Calculated properties

rhombohedral Bi6O12Ta in R-3, #148 was studied in r²SCAN (remark: metallic, and in good metals electrons carry most of the heat), where its bulk over shear modulus equals 2.49, its longitudinal sound speed equals 3.56 km/s, its transverse sound speed equals 1.82 km/s, its mean sound speed equals 2.04 km/s, its Debye temperature equals 244 K and its minimum lattice thermal conductivity equals 0.65 W/(m K).

Within r²SCAN, monoclinic Al2Ca2O7Si in P2_1, #4 is found to have a bulk over shear modulus of 1.99, a longitudinal sound speed of 7.71 km/s, a transverse sound speed of 4.23 km/s, a mean sound speed of 4.72 km/s, a Debye temperature of 607 K and a minimum lattice thermal conductivity of 1.7 W/(m K).

Within r²SCAN, Y8PdGa2 in C2/m (remark: metallic, and in good metals electrons carry most of the heat) is found to have a bulk over shear modulus of 2.33, a longitudinal sound speed of 4.02 km/s, a transverse sound speed of 2.10 km/s, a mean sound speed of 2.35 km/s, a Debye temperature of 233 K and a minimum lattice thermal conductivity of 0.51 W/(m K).

Within r²SCAN, orthorhombic Si2Ti in Pnma, #62 (remark: metallic, and in good metals electrons carry most of the heat) is found to have a bulk over shear modulus of 1.25, a longitudinal sound speed of 7.92 km/s, a transverse sound speed of 4.93 km/s, a mean sound speed of 5.44 km/s, a Debye temperature of 665 K and a minimum lattice thermal conductivity of 1.7 W/(m K). Experimentally, Si2Ti (Fddd) has a longitudinal speed of sound of 8.629 km/s (single crystal, Hill average of Nakamura's measured single-crystal elastic constants), a transverse speed of sound of 5.345 km/s (single crystal, Hill average of Nakamura's measured single-crystal elastic constants), a mean speed of sound of 5.894 km/s (single crystal, Hill average of Nakamura's measured single-crystal elastic constants) and a Debye temperature of 662 K (single crystal, calorimetric, T^3 term of the specific heat).

monoclinic Mn2Pt4Rh3 in C2/m, #12 was studied in r²SCAN (remark: metallic, and in good metals electrons carry most of the heat), where its bulk over shear modulus equals 2.21, its longitudinal sound speed equals 4.85 km/s, its transverse sound speed equals 2.58 km/s, its mean sound speed equals 2.88 km/s, its Debye temperature equals 351 K and its minimum lattice thermal conductivity equals 0.94 W/(m K).

Within r²SCAN, monoclinic ordered Hf0.75Ti0.25Si in Pm, #6 (remark: metallic, and in good metals electrons carry most of the heat) is found to have a bulk over shear modulus of 1.54, a longitudinal sound speed of 5.78 km/s, a transverse sound speed of 3.41 km/s, a mean sound speed of 3.78 km/s, a Debye temperature of 443 K and a minimum lattice thermal conductivity of 1.1 W/(m K).

Within r2SCAN+U, trigonal FeIrO6Sr in P312, #149 is found to have a bulk over shear modulus of 2.38, a longitudinal sound speed of 5.14 km/s, a transverse sound speed of 2.67 km/s, a mean sound speed of 2.99 km/s, a Debye temperature of 372 K and a minimum lattice thermal conductivity of 1.0 W/(m K).

monoclinic Pd2SbSr2 in C2/c, #15 was studied in r2SCAN+rVV10 (remark: metallic, and in good metals electrons carry most of the heat), where its bulk over shear modulus equals 2.39, its longitudinal sound speed equals 3.81 km/s, its transverse sound speed equals 1.98 km/s, its mean sound speed equals 2.21 km/s, its Debye temperature equals 226 K and its minimum lattice thermal conductivity equals 0.51 W/(m K).

Within r²SCAN, monoclinic S6SrY5 in C2/m, #12 (remark: metallic, and in good metals electrons carry most of the heat) is found to have a bulk over shear modulus of 1.83, a longitudinal sound speed of 5.85 km/s, a transverse sound speed of 3.29 km/s, a mean sound speed of 3.66 km/s, a Debye temperature of 389 K and a minimum lattice thermal conductivity of 0.88 W/(m K).

Within r²SCAN, orthorhombic Ge4Pd4Y3 in Immm, #71 (remark: metallic, and in good metals electrons carry most of the heat) is found to have a bulk over shear modulus of 1.87, a longitudinal sound speed of 5.11 km/s, a transverse sound speed of 2.86 km/s, a mean sound speed of 3.18 km/s, a Debye temperature of 357 K and a minimum lattice thermal conductivity of 0.86 W/(m K).

tetragonal Ir4Nb3Zn in P4/mmm, #123 was studied in r²SCAN (remark: metallic, and in good metals electrons carry most of the heat), where its bulk over shear modulus equals 2.60, its longitudinal sound speed equals 5.08 km/s, its transverse sound speed equals 2.56 km/s, its mean sound speed equals 2.87 km/s, its Debye temperature equals 344 K and its minimum lattice thermal conductivity equals 0.92 W/(m K).

Within r²SCAN, hexagonal BiCuYb in P6_3mc, #186 (remark: metallic, and in good metals electrons carry most of the heat) is found to have a bulk over shear modulus of 1.77, a longitudinal sound speed of 3.11 km/s, a transverse sound speed of 1.77 km/s, a mean sound speed of 1.96 km/s, a Debye temperature of 205 K and a minimum lattice thermal conductivity of 0.46 W/(m K).